Computed values

formula & symmetry & method & result & experiment \\
\hline
Ca2Ni4GeSb3 & P-4m2, no. 115 & r2SCAN & unscreened free-carrier plasma energy ħω_p 4.59 eV; lowest bare plasma energy over all polarisations 3.79 eV; lowest bulk plasmon energy 15.21 eV; plasmonic quality factor −ε_1/ε_2 at 633 nm 0.37; percentage of solar radiation absorbed by an opaque slab 42 %; T_lum (film thickness 10 nm) 46 % & - \\
Nd5Sb3 & P63/mcm & r²SCAN+rVV10 & formation energy from the elements -1.16 eV/atom & - \\
C19H16BrP & P2_1, no. 4 & r²SCAN + SOC & spin splitting of the valence band 0.00 meV; spin splitting of the conduction band 0.00 meV & - \\
Y3NiIn3Sn2 & P-62m, no. 189 & r2SCAN & modulus of rigidity 38.7 GPa; Young's modulus (Y) 98.2 GPa; Poisson coefficient 0.27; density 7.03 g/cm³; bulk modulus B 71.0 GPa; universal anisotropic index 0.37 & - \\
In2Te3 (indium(III) telluride) & C2/m, no. 12 & r²SCAN+rVV10 & L* (CIELAB colour) 71; a* value -2; yellowness (b*) -4; CIELAB chroma 4 & - \\
Ti5P3O & P6_3/mcm, no. 193 & r2SCAN & real permittivity ε′ at 633 nm -7.9; ε_2 at 633 nm 19 & - \\
NaTeBr4 & Cccm, no. 66 & r²SCAN+rVV10 & formation energy from the elements -0.81 eV/atom & - \\
ScMgHf & P4/nmm & r2SCAN & ρλ product along the least favorable axis 64.7 ×10⁻¹⁶ Ω m² & - \\
Ba3MnSb2O9 & P-3m1, no. 164 & r²SCAN+U & bulk modulus 137 GPa & - \\
Sc2GeAt2 & R-3m, no. 166 & r²SCAN+rVV10 & energy above the convex hull 0.0 meV/atom; density 6.52 g/cm³; heat of formation with spin-orbit effects included -1.010 eV/atom; DOS at the Fermi level (SOC included) 0.15 per eV per atom & - \\
ω-Zr & P6/mmm & r2SCAN & modulus of rigidity 49.3 GPa; Young's modulus (Y) 127 GPa; Poisson coefficient 0.28; density 6.55 g/cm³; bulk modulus B 97.3 GPa; universal anisotropic index 0.31 & shear modulus = 45.1 GPa (ultrasonic interferometry at 6.9-10.9 GPa), Young's modulus = 118.3 GPa (ultrasonic velocities), Poisson's ratio = 0.311 (ultrasonic velocities), density = 6.59 g/cm³ (ω), bulk modulus = 104 GPa (ultrasonic interferometry at 6.9-10.9 GPa) \\
YSc2AlS6 & R3, no. 146 & r2SCAN & principal EFG component V_zz at the Y site 1.17 ×10²¹ V/m²; η of the EFG at Y 0.00; principal EFG component V_zz at the Al site 0.013 ×10²¹ V/m²; η of the EFG at Al 0.00; Al quadrupolar coupling constant C_Q (absolute value) 0.047 MHz; position of the highest-frequency peak in the aluminum NQR spectrum 0.014 MHz & - \\
ZrPt7 & I4/mmm & r2SCAN & formation energy from the elements -0.57 eV/atom & - \\
PmOI & P4/nmm, no. 129 & r²SCAN+rVV10 shifted to the HSE06 gap & ordinary index n_o at 589 nm (E ⊥ c) 2.23; index of refraction for c-polarized light (589 nm) 2.11 & - \\
Au5Bi & Cmmm, no. 65 & r2SCAN & absorption cross section per particle volume (C_abs/V) for a small sphere immersed in water, 400 to 700 nm 17 μm²/μm³; absorption cross section per particle volume (C_abs/V) for a small sphere immersed in water, 700 to 1350 nm 3.4 μm²/μm³ & - \\
Ca8Sn2Bi & C2/m, no. 12 & r2SCAN & DOS at the Fermi level (SOC included) 0.33 per eV per atom & - \\
Sr4Pd5PtP6 & Immm, no. 71 & r2SCAN & DOS at the Fermi level (SOC included) 0.31 per eV per atom & - \\
RbNaTcO4 & I-4, no. 82 & r2SCAN & formation energy from the elements -1.75 eV/atom & - \\
Ru3Ir5 & I-4m2, no. 119 & r2SCAN & elastic stiffness constant C11 616 GPa; elastic stiffness constant C12 238 GPa; elastic stiffness constant C13 239 GPa; elastic stiffness constant C33 612 GPa; elastic stiffness constant C44 292 GPa; elastic stiffness constant C66 293 GPa & - \\
TaVP & P-62m & r2SCAN & mean Bader atomic volume of tantalum 14.2 Å³; mean Bader atomic volume of vanadium 10.1 Å³; mean Bader atomic volume of phosphorus 16.8 Å³ & - \\
Bi2PtO4 & P4/ncc, no. 130 & r2SCAN & density of electronic states at ε_F 0.15 per eV per atom & - \\
RbZn2NpBr8 & R-3, no. 148 & r²SCAN+rVV10 & saturation magnetisation μ_0M_s 0.12 T & - \\
Y4Te7 & P-42m, no. 111 & r²SCAN+rVV10 & intensity reflection coefficient at 450 nm 38 %; intensity reflection coefficient at 550 nm 29 %; intensity reflection coefficient at 633 nm 26 %; intensity reflection coefficient at 650 nm 25 % & - \\
Ag2SnF7 & C2/c, no. 15 & HSE06 & computed E_g 0.74 eV & - \\
Ag6AuBi & P-6m2, no. 187 & r2SCAN & mean Bader atomic volume of silver 17.7 Å³; mean Bader atomic volume of gold 21.6 Å³; mean Bader atomic volume of bismuth 23.1 Å³ & - \\
YNi2Ga2 & P4/nmm, no. 129 & r2SCAN & electron occupation of the 4p subshell per gallium atom 2.4; centre of gravity of the occupied Ga 4p states with respect to the Fermi energy -2.95 eV & - \\
Sr2CoB10 & Pbam, no. 55 & r2SCAN & atomic volume 10.5 A^3/atom & - \\
Cs2ZrAg2Po4 & C222, no. 21 & r²SCAN+rVV10 & m*_DOS (electrons) 0.70 m_e; effective DOS N_c (T = 300 K) 1.5e+19 cm⁻³; energy difference between the first and second conduction bands 0.48 eV; effective mass of holes 0.64 m_e; DOS effective mass m*_DOS (holes) 0.68 m_e; 300 K effective density of valence-band states N_V 1.4e+19 cm⁻³ & - \\
C17H15BrO4 & P-1 & r²SCAN+rVV10 shifted to the HSE06 gap & direct absorption onset at α = 1 μm⁻¹ 4.62 eV; computed optical absorption onset relative to E_g 0.00 eV; direct absorption onset at α = 10 μm⁻¹ 4.62 eV; coefficient of direct absorption for 589 nm light 0.00 per μm; photovoltaic efficiency limit of a 0.5 μm film from direct optical transitions 0.0 % & - \\
Bi4VTe7 & P-3m1, no. 164 & r²SCAN+rVV10 & Bader partial charge averaged over Bi sites 0.78 e; Bader partial charge averaged over V sites 1.05 e; Bader partial charge averaged over Te sites -0.60 e & - \\
TiVCr & Imma, no. 74 & r2SCAN & formation energy from the elements 0.07 eV/atom & - \\
RhPt6Cu5 & Immm, no. 71 & r2SCAN & interband ε_2 averaged over 800–2500 nm 80 & - \\